Calculated properties

TiTaC2 (space group R-3m), (11-20) surface, 6.2 Å film by DFT (r2SCAN) => DOS within ~0.2 eV of EF 0.438 states/eV per atom
Ta (space group Im-3m), (001) surface, 4.9 Å film by DFT-PBEsol => surface formation energy 2.76 J m-2; vs experiment: Ta (Im-3m): mean surface energy = 2.5 J/m² (at the melting point)
chalcopyrite MgSnAs2, (110) surface, 8.6 Å slab by DFT (r2SCAN) => average nearest-neighbor distance 2.575 Å, film thickness (nucleus to nucleus) 7.165 Å, shortest interatomic distance d_min 2.496 Å
Nb (space group Im-3m) by MACE-MPA-0 (machine-learned potential) => atomic volume 18.2 Å3/atom; vs experiment: volume = 17.98 Å³/atom (diffraction)
SnSi3 (space group Pmma), (100) surface, 4.0-Å-thick slab passivated with hydrogen by DFT-PBEsol => theoretical Eg 1.81 eV
ZnSiN2 (space group R3m) by DFT-PBE => harmonic mean of the directional hole effective masses 0.533 mₑ, G_Hill 90.38 GPa, modulus of elasticity (Hill average) 229.8 GPa, single-crystal elastic constant C11 313.5 GPa, single-crystal elastic constant C12 109.5 GPa
Fe3CoNi8 (space group Cmmm) by DFT (LDA) => DOS within ~0.4 eV of EF 0.816 states/eV per atom, spin polarization near the Fermi level -58.58 %, maximum site-projected spin moment 2.998 μ_B
Ge3Si7 (space group Cm), point defect Ga_Si (site 2 of 7), 1/21 substitution by DFT (LDA) => a-axis lattice constant 6.704 Å, b 3.868 Å, c lattice constant 15.99 Å, ⟨d⟩ from the doped site to its 4 NNs 2.407 Å, relative change in mean atomic volume 0.415 %
GaAs (space group R-3m), (0001) surface, 6.7 Å slab by DFT (r2SCAN) => surface formation energy 0.74 J m-2; vs experiment: GaAs (zinc-blende, F-43m): surface energy = 0.86 J/m² ((110) face)
ZrTiCoSi2 (space group I-4m2), (100) surface, 7.6 Å film by DFT-PBE => average nearest-neighbor distance 2.467 Å, film thickness (nucleus to nucleus) 6.323 Å, shortest interatomic distance d_min 2.337 Å
Pb2ZrTiO6 (space group Pmm2), P substituting for O (next to 2 Zr), 8.33% P by PW91 (remark: doubtful) => net μ_spin per cell 0.958 μ_B
TaMoS2Se2 (space group Pm) by rev-vdW-DF2 => DOS within ~0.2 eV of EF 0.542 states/eV per atom